First-principles data

La2CoNi (R3m) was studied in PET-OMat-S (machine-learned potential), where its volume equals 25.8 Å³/atom. Within EAM (force field), intermetallic Ti4FeCo3 (Im-3m, cubic) is found to have a volume of 14.1 Å³/atom. ordered Mg0.25Zn0.75GeO3 (C2, monoclinic) was studied in PBEsol, where its volume equals 11.1 Å³/atom. Experiment gives Be (P63/mmc) a volume of 8.11 Å³/atom (diffraction). beryllium (Cmcm, orthorhombic) was studied in PET-OMat-S (machine-learned potential), where its volume equals 7.8 Å³/atom. In the lab, InTe (Fm-3m) shows a volume of 29.22 Å³/atom (diffraction). indium(II) telluride (I4/mcm, tetragonal) was studied in LDA, where its volume equals 29.7 Å³/atom. Within PET-OMAD-S+D3(BJ) (machine-learned potential), ordered SnS1.5Te0.5 (P2_1/m, monoclinic) is found to have a volume of 22.9 Å³/atom. zirconium vanadium silicide (ZrVSi2) (Pmn2_1, orthorhombic) was studied in LDA, where its volume equals 14.8 Å³/atom. In experiments on CsPbBr3 (Pnma), the volume is 39.83 Å³/atom (diffraction). Within LDA, orthorhombic cesium lead tribromide is found to have a volume of 34.2 Å³/atom. Within CHGNet 0.3.0 (machine-learned potential), In4Sb3As (P-43m) is found to have a volume of 34.6 Å³/atom. Within SevenNet-l3i5 (machine-learned potential), PtCuTeS (I-4m2) is found to have a volume of 18.7 Å³/atom. In2GaAlN4 (Pm) was studied in PET-OMat-S (machine-learned potential), where its volume equals 13.4 Å³/atom. Experiment gives Ti2O3 (R-3c) a volume of 10.53 Å³/atom (diffraction). Within PBE, corundum-type Ti2O3 (R-3c) is found to have a volume of 10.5 Å³/atom.